Computed values

V2ZrCo3 (P4/mmm) by PBEsol => shear modulus (Hill average) 50.03 GPa, Young's modulus (Hill average) 138.4 GPa, elastic constant C11 226.3 GPa, elastic constant C12 193.3 GPa, elastic constant C13 160.3 GPa, elastic constant C33 301.9 GPa
Zr2MnIr2CuAl2 (Fmm2), (100) biaxial strain, ε = +0.75% by r²SCAN => longest distance from Ir to its first shell of neighbours 3.208 Å, strain normal to the (100) plane -0.622 %
Ba2HfSe4 (P2_1/m), [100], [010] shear strain component = +1.12% by MACE-MPA-0 (machine-learned potential) => energy relative to the unstrained cell -0.095 meV/atom, shear stress -0.063 GPa
ordered GaSe0.75S0.25 (Cm), [010], [100] shear strain component = +2.25% by MACE-MPA-0+D3(BJ) (machine-learned potential) => energy relative to the unstrained cell 0.440 meV/atom, shear stress 0.260 GPa
L21 Mn2VAl by PBEsol (remark: doubtful) => net magnetic moment 0.49 μB/atom; vs expt.: saturation moment per atom = 0.455 μB (L2_1)
LaHBrI (P-3m1) by evGW0@r2SCAN => calculated smallest direct gap 6.533 eV
NaTbS2 (R-3m) by rMS-RPBEl => largest spin moment on one atom 5.792 μB
PbBi2ZrO6 (R3), at the lattice parameters of CaBi2ZrO6 by r²SCAN => calculated smallest direct gap 2.689 eV
Au3Cu7 (C2/m) by r²SCAN => shortest distance from Au to its first shell of neighbours 2.597 Å, longest distance from Au to its first shell of neighbours 2.806 Å
LaSbS (P4/nmm) by PBEsol => formation energy -1.64 eV/atom
Ta7Co6 (R-3m) by TM => calculated band gap 0.00 eV
CaYB2O6 (R-3) by PBEsol (remark: doubtful: the average over energy may be far from the value at the Fermi level itself, and can even change the other way) => density of states within about 0.2 eV of the Fermi level 0.706 states/eV per atom
Cd6ZnS3Te4 (R3m) by PET-MAD-S 1.6 (machine-learned potential) => formation energy -0.65 eV/atom
Mg4BC (P-3m1), ordering with P-3m1 symmetry, 100% of pairs unlike by PET-OMat-S (machine-learned potential) => transverse speed of sound in a polycrystal 4.277 km/s, elastic Debye temperature 574.9 K
CO2 (Pbcn) by r2SCAN+D3(BJ)-ATM => volume 14.4 Å³/atom; vs expt.: CO2 (Pa-3): volume = 14.82 Å³/atom (150 K, diffraction)
Be2Mg3Se2Te3 (R3m) by MGGAC => hole mass (harmonic mean over directions) 0.576 m_e
ordered Sn1.5Si2.5Pb3 (R3m) by PET-MAD-S 1.6 (machine-learned potential) (remark: without LO-TO splitting) => highest zone-center phonon frequency 429 cm-1
FeCo4Sn (C2/m) by MACE-MPA-0 (machine-learned potential) => formation energy 0.09 eV/atom
C8H7ClO2Ru (P-1), +3% biaxial strain parallel to (001), zero out-of-plane strain by r2SCAN+D3(BJ) => mean electron effective mass 2.94 m_e
RbAlSe2O8 (P-3m1), P = 4 GPa by optB88-vdW => calculated smallest direct gap 3.258 eV
ordered In0.25Sc0.75N (R3m), (0001) biaxial strain, ε = +2.4% by PBEsol => hole mass (harmonic mean over directions) 0.647 m_e, energy relative to the unstrained cell 12.89 meV/atom, mean in-plane stress, positive in tension 5.916 GPa
In7P5Sb2 (R3m) by SevenNet-0 (machine-learned potential) => volume 29.1 Å³/atom
CHN5O3 (Cc) by HSE06+D3 (remark: doubtful: two programs disagree under rVV10) => lattice constant b 9.108 Å; vs expt.: a = 7.995, b = 9.14, c = 6.227 Å (single crystal, 173 K, single-crystal X-ray diffraction, on the paper's own axes)
cubic perovskite SrFeO3, (001) biaxial strain, ε = +2% by HSE06 => calculated band gap 0.00 eV; vs expt.: SrFeO3 (Pm-3m): band gap = 0.0 eV (film, ellipsometry)